Q: What does SevenNet-l3i5 (machine-learned potential) give for SnZn$_2$GeSb$_4$ in #82?
A: The atomic volume is 31.2 Å³ per atom.

Q: What does HISS give for In$_2$Ag$_2$SSe$_3$ in #5?
A: The electron band mass is 0.14 m_0.

Task: estimate the PET-OMat-S (machine-learned potential) result for SnZn$_2$Se$_3$S in #8.
Answer: speed of sound (shear waves, polycrystal) 2.029 km s⁻¹ and θ$_D$ from elastic constants 226.3 K

Q: What does BEEF-vdW give for CuAl2-type NiTa$_2$?
A: The atomic volume is 15.8 Å³ per atom.
Experimentally, it has a volume of 15.69 Å³/atom (diffraction).

Q: What does r²SCAN give for SnHf2SiO8 in C2/m (on the lattice of SnGe2SiO8)?
A: The average nearest-neighbor distance ⟨d$_{NN}$⟩ is 1.828 angstrom and the average distance from the Hf site to its 6 nearest neighbors is 1.992 angstrom.

Task: estimate the r2SCAN+rVV10 result for Hg$_4$CdSe$_3$Te$_2$ in #44 (-0.8% biaxial strain in the (001) plane).
Answer: strain-induced change in total energy 0.462 meV per atom and average of the two in-plane principal stresses (tension taken as positive) -0.296 GPa

Q: What does r²SCAN give for cadmium hafnium nitride (CdHf$_3$N$_4$) in #221?
A: The E$_{form}$ is -1.34 eV/atom.

Task: estimate the PET-MAD-S 1.6 (machine-learned potential) result for TlScLi$_2$S$_2$Se$_2$ in #1 (-2.25% uniaxial strain along [010], other dimensions held) (remark: without LO-TO splitting).
Answer: highest phonon wavenumber at q = 0 (without LO–TO splitting) 385 1/cm